Computed values

Calculations on Cd substituting for Ge in GeS2 (space group I-42d) (1 in 10) with r²SCAN yield a computed widest gap near the Fermi level of 2.447 eV and a computed gap between filled and empty levels of 0.000 eV. In experiments on undoped GeS2 (amorphous), the optical gap is 3.2 eV (298 K, approximate).

With B1WC, we obtain for lithium indium diphosphate (space group No. 4) a computed widest gap near the Fermi level of 5.944 eV and a computed gap between filled and empty levels of 5.944 eV.

Calculations on VCa2N3 (space group No. 36) with HSE yield a computed widest gap near the Fermi level of 2.983 eV and a computed gap between filled and empty levels of 2.983 eV.

Calculations on Bi_Te (site 2 of 2) in TeS (space group No. 19) (1-in-16 replacement) with TASK yield a computed widest gap near the Fermi level of 1.106 eV and a computed gap between filled and empty levels of 0.000 eV.

With rVV10, we obtain for brownmillerite-type dicalcium aluminate a computed widest gap near the Fermi level of 3.629 eV and a computed gap between filled and empty levels of 3.629 eV.

Calculations on Li substituting for Cu in chalcopyrite CuInS2 (space group I-42d) (1 in 8) with r2SCAN+D3(BJ) yield a computed widest gap near the Fermi level of 0.560 eV and a computed gap between filled and empty levels of 0.560 eV. Experimentally, undoped CuInS2 (chalcopyrite, I-42d) has a band gap of 1.53 eV (single crystal, 300 K, spectroscopic ellipsometry).

With AM05, we obtain for Zr2TiSiO8 (space group Cmm2) a computed widest gap near the Fermi level of 2.177 eV and a computed gap between filled and empty levels of 2.177 eV.

Calculations on perovskite cesium calcium hydride with rVV10 yield a computed widest gap near the Fermi level of 3.097 eV and a computed gap between filled and empty levels of 3.097 eV.

With GGA-PBEsol, we obtain for P_O (site 1 of 3) in titanite-type CaGe2O5 (space group No. 15) (1-in-20 replacement) a computed widest gap near the Fermi level of 0.620 eV and a computed gap between filled and empty levels of 0.620 eV.

Calculations on Cl_Se in Al2TeSe4 (space group No. 87) (1-in-16 replacement) with HSE yield a computed widest gap near the Fermi level of 1.358 eV, a computed gap between filled and empty levels of 1.358 eV, a net spin moment of the cell of 1 μB and a largest spin moment on one atom of 0.514 μB.

With LC-ωPBE, we obtain for Rb substituting for K in KTlCl2 (space group R3m) (1 in 7) a computed widest gap near the Fermi level of 9.571 eV and a computed gap between filled and empty levels of 9.571 eV.

Calculations on a neutral Ba vacancy in BaHfS3 (space group Cmcm) (30-atom cell) with rSCAN yield a computed widest gap near the Fermi level of 1.250 eV and a computed gap between filled and empty levels of 0.000 eV.